{"formula": "ordered In0.2Ga0.4Al0.4As", "sg": "Cm, No. 8", "case": "neutral vacant Al site (site 1 of 2), 30-atom cell", "xc": "PBEsol+D3(BJ)", "remark": "doubtful: the moment doesn't fit the electron count, so bands are partly filled on this k-mesh", "total spin moment m_s of the cell [μ_B]": 0.608, "highest spin magnetic moment among all atomic sites [μ_B]": 0.155}
{"formula": "2H-tungsten(IV) telluride", "case": "two-dimensional (2D) nanosheet, 1 layer", "xc": "GLLB-SC", "theoretical band gap [eV]": 1.48, "measured": "WTe2 (1T' monolayer, Pmn21): band gap = 0.06 eV (monolayer, film, doped, ARPES)"}
{"formula": "ordered Ge1.5Sn1.5N4", "sg": "R-3m, No. 166", "case": "substitutional Al impurity at the Sn site, 1 in 6", "xc": "SevenNet-l3i5 (machine-learned potential)", "energy of substitution [eV]": -2.99}
{"formula": "Li2Pd7Pt5Cd2 intermetallic", "sg": "I-42m, No. 121", "xc": "DFT-PBEsol", "N(E) within ~0.4 eV of E_F [states/eV per atom]": 0.786, "LiPt6Cd–LiPd6Cd mixing energy (P4/mmm endmembers as reference) [meV/atom]": -11.74}
{"formula": "KSrCO3F (11-20)", "sg": "P-6m2, No. 187", "case": "10.5 Å film", "xc": "DFT-PBEsol", "ionization potential (IP) [eV]": 5.51}
{"formula": "barium monosulfide", "case": "(110)-cut slab, about 11 Å thick, with Sr for the outermost Ba", "xc": "DFT-PBE", "ionization potential (IP) [eV]": 4.09}
{"formula": "elemental tantalum (0 0 1)", "sg": "Im-3m, No. 229", "case": "14.8 Å film", "xc": "PET-OMat-S (machine-learned potential)", "surface formation energy [J m-2]": 2.50, "measured": "Ta (bcc, Im-3m): mean surface energy = 2.8 J/m²"}
{"formula": "SrCrO4", "sg": "P21/c", "case": "(001) surface, 6.9 Å film", "xc": "DFT-PBE", "remark": "doubtful", "ionization potential (IP) [eV]": 7.45}
{"formula": "InGa2Al2Sb5", "sg": "R3m", "case": "(11-20) surface, 6.7 Å film", "xc": "DFT-PBE", "theoretical band gap [eV]": 0.15}
{"formula": "Fe3PtNi2", "sg": "Cmmm", "case": "(100) surface, 7.3 Å film", "xc": "DFT (LDA)", "remark": "doubtful: it includes the strain energy of another functional's geometry", "surface formation energy [J m-2]": 3.16}
{"formula": "ordered GaSe0.75S0.25", "sg": "P3m1, No. 156", "case": "substitutional P impurity at the Se site (site 2 of 3), 1 in 12", "xc": "PBE+D3", "remark": "doubtful", "total spin moment m_s of the cell [μ_B]": 0.000, "highest spin magnetic moment among all atomic sites [μ_B]": 0.000}
{"formula": "Ag4Br3Cl", "sg": "Pm-3m", "xc": "hybrid DFT (HSE06)", "remark": "doubtful: it includes the strain energy of another functional's geometry", "AgBr–AgCl mixing energy (Fm-3m endmembers as reference) [meV/atom]": 3.517}
{"formula": "tetragonal zirconium(IV) oxide (1 0 1)", "case": "11.8 Å film", "xc": "rigid-ion Morse (force field)", "remark": "doubtful: this method may have relaxed the cell to another structure than the given one", "surface formation energy [J m-2]": 1.58, "measured": "ZrO2 (tetragonal, P42/nmc): mean surface energy = 0.9 J/m² (nanostructure, surface enthalpy, nanocrystalline samples, area from XRD crystallite size, oxide melt solution calorimetry)"}
{"formula": "PtAuSn4 intermetallic", "sg": "R-3m, No. 166", "case": "substitutional Ga impurity at the Sn site (10-fold site), 1 in 16", "xc": "PET-MAD-S 1.6 (machine-learned potential)", "energy of substitution [eV]": -0.18}
{"formula": "In2Ga3As5", "sg": "C2", "xc": "PET-OMat-S (machine-learned potential)", "Debye temperature (elastic) [K]": 272.5}
{"formula": "hafnium vanadium silicide HfVSi4", "sg": "Amm2, No. 38", "xc": "MACE-MPA-0 (machine-learned potential)", "formation enthalpy [eV atom⁻¹]": -0.40}